Simulation summary

| formula | symmetry | method | computed Eg [eV] | observed |
|---|---|---|---|---|
| LiLaO2 | P3m1 | r2SCAN+rVV10 | 4.68 | - |
| AgGaSnSe4 | I-4 | HSE06 hybrid DFT | 1.84 | AgGaSnSe4 (tetragonal): band gap = 1.7 eV |
| Re2BeSi3 | I4/mmm | r2SCAN meta-GGA | 0.00 | - |
| (PH4)(HS) | P4/nmm | HSE06 hybrid DFT | 3.98 | - |
| LuAlO3 | R3c | HSE06 hybrid DFT | 7.01 | - |
| IrSi3P3 | Cm | HSE06 hybrid DFT | 1.96 | smallest direct gap = 1.8 eV (powder, diffuse reflectance) |
| CsYF4 | Cmcm | HSE06 hybrid DFT | 8.35 | - |
| BeGaAsTe | Pmn21 | HSE06 hybrid DFT | 2.19 | - |
| Na2MgH4 | I4/mmm | r2SCAN+rVV10 | 4.09 | - |
| CsP3O8 | P1 | DD-r2SCANH with spin-orbit coupling | 10.00 | - |
| Ba2H4P2O6(HPO4) | P1 | r2SCAN meta-GGA | 6.56 | - |
| EuSiF6 | R-3m | r2SCAN+rVV10 | 2.18 | - |